Simulation summary

[LAK] PbSn3Ge2Si2 (space group C2, #5): N(E) within ~0.4 eV of EF = 0.054 states/eV per atom
[PET-OMat-S+D3(BJ) (machine-learned potential)] LaLi2AgP2 (space group P-3m1, #164): Voigt–Reuss–Hill shear modulus = 22.44 GPa, VRH Young's modulus = 61.03 GPa, elastic tensor component C11 = 132.3 GPa, elastic tensor component C12 = 42.90 GPa, elastic tensor component C13 = 39.92 GPa, elastic tensor component C33 = 143.9 GPa
[hybrid DFT (HSE06)] V4NiZn5O16 (space group C2/m, #12): E_form = -2.0 eV per atom
[TASK] MgCdZn4S6 (space group P3m1): CBM effective mass = 0.27 mₑ
[rVV10] HgCN2 (space group P21/c, #14), +2.4% [001] uniaxial strain: V/N = 16 Å^3/atom; vs measured: unstrained HgCN2 (P21/c): volume 15.25 Å³/atom (diffraction)
[AM05] Zn4BeMgSe2Te4 (space group Cm, #8): CBM effective mass = 0.13 mₑ
[rev-vdW-DF2] 2H-WS2, +1% [1-100] uniaxial strain: V/N = 18 Å^3/atom; vs measured: unstrained WS2 (P63/mmc): volume 17.68 Å³/atom (diffraction)
[DFT (PBEsol)] OsNaCsO4 (space group I-4, #82), -0.5% biaxial strain parallel to (100) (remark: doubtful): mean high-frequency relative permittivity = 2.640, directionally averaged long-wavelength refractive index = 1.625